ScBiO<sub>2</sub>Te (space group I4mm) was studied in DFT (PBE), where its calculated band gap equals 0.60 eV.

Al2AsSb (space group Cm) (Cm order with 61% unlike pairs) was studied in DFT (PBE), where its calculated band gap equals 0.88 eV.

Ga<sub>3</sub>NO<sub>3</sub> (space group R-3m) (-1% strain applied along the [11-20] axis) was studied in HSE06@PBE, where its calculated band gap equals 3.07 eV.

Within SCAN, Ag<sub>3</sub>In<sub>3</sub>Bi<sub>2</sub> (space group Pm) is found to have a calculated band gap of 0.00 eV.

Within HSE06 hybrid DFT, a free-standing 2D crystal of SnPtS<sub>4</sub> (biaxial in-plane strain ε = +0.5%) is found to have a calculated band gap of 2.20 eV.

A free-standing 2D crystal of GeSnSe<sub>4</sub> was studied in WC, where its calculated band gap equals 0.25 eV.

SrFePbBi (space group I4/mmm) was studied in r2SCAN meta-GGA, where its calculated band gap equals 0.00 eV.

Within HSE06@PBE, In<sub>2</sub>AlAs<sub>3</sub> (space group P3m1) is found to have a calculated band gap of 0.87 eV.

LiInO<sub>2</sub> (space group I4<sub>1</sub>/amd) was studied in DFT-LDA, where its calculated band gap equals 2.08 eV. Measurements on it find a band gap of 4.0 eV (tetragonal, powder, UV-vis diffuse reflectance).

Li<sub>2</sub>GeMoO<sub>6</sub> (space group R-3) (under an applied pressure of 8 GPa) was studied in optB88-vdW, where its calculated band gap equals 2.51 eV.

Within PBE0, TiSnSe<sub>4</sub> (space group P3m1) (under an applied pressure of 1.5 GPa) (remark: doubtful: the step to a band edge, which was taken from another method's bands, may not hold here) is found to have a calculated band gap of 1.07 eV.

SiGe (space group Pmma) (under an applied pressure of 1.5 GPa) was studied in HSE06 hybrid DFT, where its calculated band gap equals 0.90 eV. As measured, Si0.5Ge0.5 (alloy, amorphous) has an optical gap of 1.45 eV (film, hydrogenated a-Si,Ge:H, about 50 at.% Ge, glow discharge, Tauc plot).